{"formula": "CeMg₂Rh", "sg": "Cmcm", "xc": "r²SCAN", "volume per atom [Å^3/atom]": 22.3}
{"formula": "BiCoO(AsO4)", "sg": "P-1", "xc": "r2SCAN+U", "volume per atom [Å^3/atom]": 13.4}
{"formula": "BaCa3Pb2O8", "sg": "Pm", "xc": "r²SCAN", "volume per atom [Å^3/atom]": 14.8}
{"formula": "Mg₂₄Ni₇VO₃₂", "sg": "Pm3̄m", "xc": "r2SCAN+U", "volume per atom [Å^3/atom]": 9.3}
{"formula": "orthorhombic holmium orthoferrite", "measured": "volume 11.22 Å³/atom (diffraction)", "xc": "r2SCAN+rVV10", "volume per atom [Å^3/atom]": 11.0}
{"formula": "Zr₅C₄", "sg": "R3̄m", "xc": "r²SCAN", "volume per atom [Å^3/atom]": 14.6}
{"formula": "ZrCoGe3", "sg": "Pbcm", "xc": "r²SCAN", "volume per atom [Å^3/atom]": 16.2}
{"formula": "Y₂Ni₃IrGe₄", "sg": "P4mm", "xc": "r²SCAN", "volume per atom [Å^3/atom]": 16.4}